Task: estimate the PET-MAD-S 1.6+D3(BJ) (machine-learned potential) result for cesium pentafluoroaluminate (P4/mmm, #123).
Answer: average volume per atom 20 Å³ per atom
Experiment gives Cs2AlF5 (Pmn21) a volume of 19.29 Å³/atom (295 K, diffraction).

Q: What does PET-MAD-S 1.6 (machine-learned potential) give for magnesium cyanamide (R-3m, #166) (+2% biaxial strain in the (11-20) plane)?
A: The average volume per atom is 11 Å³ per atom.